Simulation summary

crystal; space group; functional; remark; result; expt.
Ga5MnV6; Cmmm; r²SCAN; -; "number of 4p electrons per gallium atom in filled states 2.5; occupied Ga 4p band center relative to the Fermi level -3.78 eV"; -
Na2Pd(SeO3)2; C2/m; r²SCAN shifted to the HSE06 gap; -; "refractive index for 589 nm light polarised at an angle of 14° to the a-axis 1.79; RI at 589 nm (17° from the c axis) 1.81; index of refraction for b-polarized light (589 nm) 2.08"; -
NdAuSn; P63mc; HSE; 4f levels left out; calculated band gap 0.0 eV; -
Cu2Pd2Hf3As4; Pm; r²SCAN; -; DOS(EF) (with SOC) 0.37 per eV per atom; -
CHKN2; P212121; r²SCAN+rVV10; -; V/N 14 Å³ per atom; volume = 14.52 Å³/atom (diffraction)
Ir6Ni5Cr; C2/m; r²SCAN; -; V/N 13 Å³ per atom; -
Au2PdMg3; P4/mmm; r²SCAN; -; "reflectivity at 450 nm 79 %; reflectivity at 550 nm 80 %; reflectivity at 633 nm 81 %; reflectivity at 650 nm 80 %"; -
Zr6ZnTe2; P-62m; r²SCAN; -; "L* 78; CIE a* 0.00; b* (CIELAB color) 6; CIELAB chroma C* 6"; -